With AMSET without the carriers' screening of phonons (r2SCAN's bands fitted to HSE06's, with spin-orbit coupling), we obtain for Mg2SeS (space group P-4m2) a mobility of electrons at 900 K by AMSET of 25 cm²/(V s), a peak power factor with electrons at 900 K by AMSET of 4.0 μW/(cm K²), a Seebeck coefficient with 10¹⁹ electrons per cm³ at 900 K by AMSET of -271 μV/K, a peak figure of merit with electrons at 900 K for an assumed lattice of 0.26, a mobility of electrons at 900 K by AMSET along the second-best axis of 24 cm²/(V s) and a rate at which polar phonons scatter electrons in the pure crystal at 900 K of 237.2 per ps.
As measured, Na4SnO4 (P-1) has a volume of 15.05 Å³/atom (293 K, diffraction). Calculations on sodium orthostannate (space group P-1) with r2SCAN yield a volume of 15 Å³/atom.